First-principles data

formula; space group; system; method; remark; result; expt.
orthorhombic Y₃Sc₄GaN₈ (yttrium scandium gallium nitride); No. 47; uniaxial strain ε = -2% along [100]; HSE06+D3(BJ)-ATM; -; calculated lowest direct band-gap energy E_dir 1.073 eV; -
rocksalt SnTe; -; -; DFT-r2SCAN; -; "polycrystalline P-wave velocity 3.678 km s⁻¹; aggregate shear-wave velocity V_S 2.211 km s⁻¹; Θ_D (elastic) 228.3 K"; longitudinal speed of sound = 3.23 km/s (298 K), transverse speed of sound = 1750 m/s (ultrasonic pulse echo), Debye temperature = 139 K (high-temperature constant value)
PdPt2Ni; Pmmm; on the lattice of CoPt2Ni; optB88-vdW; -; calculated band gap E_g 0.00 eV; -
ZrCu; P-6m2; -; LDA (VWN); -; calculated band gap E_g 0.00 eV; -
TlSe; P63/mmc; +1% biaxial strain in the (0001) plane; PET-OMAD-S (machine-learned potential); -; "E_strain 1.254 meV per atom; mean in-plane normal stress in the tension-positive convention 0.598 GPa"; -
monoclinic Cd₂Zn₆S₇Se; No. 8; +0.75% (010) biaxial strain; PET-MAD-S 1.6 (machine-learned potential); -; "E_strain 0.900 meV per atom; mean in-plane normal stress in the tension-positive convention 0.889 GPa"; -
α-Bi; -; uniaxial strain ε = -1.5% along [11̄00]; PW91; doubtful; DOS within ~0.2 eV of E_F 0.081 states/eV per atom; -
rhombohedral ZrSiC₂; No. 160; +3.6% (0001) biaxial strain; DFT-PBEsol; -; volume 13.8 Å^3/atom; -
rhombohedral Sn₂SeTe; No. 166; in the Ge₂SeTe lattice; DFT-PBE; -; "⟨d_NN⟩ 2.886 Å; ⟨d⟩ from the Sn site to its 6 NNs 2.921 Å"; -
Nd3Mn3Sb4; Fdd2; -; DFT-PBE; -; "unit cell dimension a 14.08 Å; b-axis length 14.18 Å; unit-cell parameter c 9.936 Å"; -
vacancy-ordered double perovskite Cs₂PtCl₆; -; uniaxial strain ε = +1% along [111]; GW (G0W0 from PBE); -; calculated band gap E_g 4.39 eV; unstrained Cs2PtCl6 (Fm-3m): optical gap = 2.16 eV (powder)
Pb4SeTe3; R-3m; -1.5% uniaxial strain along [11-20]; PET-MAD-S 1.6 (machine-learned potential); -; volume 33.6 Å^3/atom; -
CdHgZnSe3; P3m1; -; Stillinger-Weber (force field); -; B_0 57 GPa; -
Ru3Ge; Pm-3m; -; PBE+rVV10L; doubtful; magnetization M 0.13 μ_B/atom; -
CrFeSeTe; P3m1; -; PW91; doubtful; "DOS within ~0.2 eV of E_F 0.496 states/eV per atom; spin polarization ratio near the Fermi energy 83.00 %"; -
orthorhombic ZnInGaO₄ (zinc indium gallium oxide); No. 74; -; MACE-MPA-0 (machine-learned potential); -; heat of formation -1.77 eV atom⁻¹; -